Calculated properties

formula & space group & system & method & remark & result & measured \\
\hline
Al6BP7 & R3m & neutral P vacancy (site 6 of 7), 42-atom cell & DFT (PBEsol) & doubtful: the moment doesn't fit the electron count, so bands are partly filled on this k-mesh & net spin moment of the cell 0.858 μB; largest spin moment on one atom 0.174 μB & - \\
Ag7Cu3 & P4mm & - & DFT (PBEsol) & - & energy of formation 0.05 eV/atom & - \\
tetragonal Cs$_2$CaCl$_2$I$_2$(100) surface & I4/mmm, no. 139 & 8.1-Å-thick slab & HSE03 & - & ionization energy 5.69 eV & - \\
orthorhombic MoCoGe$_4$ (molybdenum cobalt germanide) & Pmc2$_1$, no. 26 & (110)-oriented surface, 9.5-Å-thick slab & HISS & - & density of states within about 0.2 eV of the Fermi level 0.300 states/eV per atom & - \\
Mg2AuSn & P4/mmm & - & DFT (PBEsol) & doubtful & density of states within about 0.2 eV of the Fermi level 0.312 states/eV per atom & - \\
hexagonal HfTa$_2$Nb$_3$N$_6$ (hafnium tantalum niobium nitride) & P-6m2, no. 187 & - & r2SCAN meta-GGA & - & density of states within about 0.4 eV of the Fermi level 0.213 states/eV per atom & - \\
tetragonal intermetallic CrRh & P4/mmm, no. 123 & - & MACE-MPA-0 (machine-learned potential) & without LO-TO splitting & top optical phonon 185 cm-1 & - \\
monoclinic SrMo$_8$C$_9$ (strontium molybdenum carbide) & Cc, no. 9 & middle impurity pair & DFT (PBEsol) & doubtful: the cell, or its vacuum, may be too small for this result & interaction energy of the pair (negative for attraction) -0.339 eV & - \\
tetragonal intermetallic Ba$_5$Sr$_4$Mg(101) surface & P4/mmm, no. 123 & 8.6-Å-thick slab & r²SCAN+SOC & - & work function 2.42 eV & - \\
orthorhombic GaAl$_2$As$_3$ (gallium aluminum arsenide) & Cmc2$_1$, no. 36 & (010)-oriented surface, 10.4-Å-thick slab & DFT (PBEsol) & - & ionization energy 5.23 eV & - \\
triclinic Pb$_5$CdSe$_3$Te$_3$ & P1, no. 1 & neutral Pb monovacancy (next to 5 Se and 1 Te), supercell size: 24 atoms & HISS+SOC & - & theoretical widest gap near the Fermi level 0.519 eV; theoretical gap between filled and empty levels 0.000 eV & - \\
monoclinic Mn$_3$ReO$_6$ (manganese rhenium oxide) & P2$_1$/c, no. 14 & (010)-oriented surface, 7.8-Å-thick slab & r2SCAN meta-GGA & not the ground state; doubtful & surface energy 0.95 J/m2 & - \\
rhombohedral NbSn$_2$S$_6$ (niobium tin sulfide) & R-3, no. 148 & - & r²SCAN+D3(BJ) & - & theoretical band gap 0.00 eV & - \\
orthorhombic ordered Hf$_{0.5}$Zr$_{0.5}$N(001) surface & Pmmn, no. 59 & 16.3-Å-thick slab & r2SCAN meta-GGA & - & surface energy 2.14 J/m2 & - \\
orthorhombic NbVMo$_2$B$_4$ (niobium vanadium molybdenum boride) & Amm2, no. 38 & - & HISS & - & theoretical band gap 0.00 eV & - \\
monoclinic intermetallic Pt$_2$Ni$_5$Ga$_2$(110) surface & C2/m, no. 12 & 6.8-Å-thick slab & HSE06 hybrid DFT & - & work function 4.77 eV & - \\
orthorhombic ordered Sb$_2$Se$_{1.5}$Te$_{1.5}$(010) surface & Immm, no. 71 & 9.1-Å-thick slab & r2SCAN meta-GGA & - & work function 4.32 eV & - \\
Ca3SnSe4 & - & (110) film, about 12 Å thick ({100} on the underlying cubic axes) & HSE06 hybrid DFT & - & electron affinity 2.44 eV & - \\
zincblende MgTe & - & - & r2SCAN meta-GGA & - & lattice constant a 6.466 Å & a = 6.42 Å (zincblende) \\
orthorhombic intermetallic TiRh$_6$Al$_5$(010) surface & Cmmm, no. 65 & 6.3-Å-thick slab & HSE06 hybrid DFT & doubtful & density of states within about 0.2 eV of the Fermi level 0.541 states/eV per atom & - \\
Zr2AuGe2 & P4/mbm & (100) surface, 10.2 Å film & rev-vdW-DF2 & - & density of states within about 0.2 eV of the Fermi level 0.706 states/eV per atom & - \\
ZrNb2MoN4 & P3m1 & (11-20) surface, 6.0 Å film & HSE06 hybrid DFT & - & work function 3.77 eV & - \\
Pt3S2Se2Te2 & P3m1 & N substituting for S (site 2 of 2), 1 in 8 & optB88-vdW & doubtful: it includes the strain energy of another functional's geometry & substitution energy 3.37 eV & - \\
chalcopyrite CdGeP$_2$ & - & - & SCAN+rVV10 & - & theoretical widest gap near the Fermi level 1.103 eV; theoretical gap between filled and empty levels 1.103 eV & band gap 1.72 eV \\
orthorhombic PdF$_4$ (palladium fluoride) & Fdd2, no. 43 & (100)-oriented surface, 6.9-Å-thick slab & DFT-LDA & - & theoretical band gap 0.00 eV & - \\
orthorhombic CaZrO$_3$(001) surface & Pnma, no. 62 & 5.6-Å-thick slab & r²SCAN+rVV10 & - & ionization energy 5.89 eV & - \\
tetragonal BaBi$_4$O$_6$Cl$_2$ & I4/mmm, no. 139 & neutral Bi monovacancy (site 1 of 2), supercell size: 26 atoms & mBEEF & - & density of states within about 0.4 eV of the Fermi level 0.688 states/eV per atom & - \\
rhombohedral Ga$_3$AlN$_2$P$_2$(11-20) surface & R3m, no. 160 & 3.5-Å-thick slab & DFT-LDA & - & electron affinity 3.57 eV & - \\
trigonal Mg$_3$CdZn$_4$S$_8$ (magnesium cadmium zinc sulfide) & P3m1, no. 156 & Ag dopant on a Mg site (site 1 of 3), 1-in-9 replacement & SOGGA & - & theoretical widest gap near the Fermi level 1.646 eV; theoretical gap between filled and empty levels 0.000 eV & - \\
rhombohedral Cu$_2$SnCl$_6$ (copper tin chloride) & R-3, no. 148 & nanosheet, 1-layer & HSE06+D3 & - & theoretical band gap 2.45 eV & - \\
monoclinic Ba$_2$AlSiP(010) surface & P2$_1$/m, no. 11 & 17.3-Å-thick slab & optPBE-vdW & - & electron affinity 2.91 eV & - \\
rhombohedral La$_3$BiO (lanthanum bismuth oxide) & R-3m, no. 166 & S dopant on an O site, 1-in-9 replacement & r2SCAN meta-GGA & doubtful & substitution energy 2.33 eV & - \\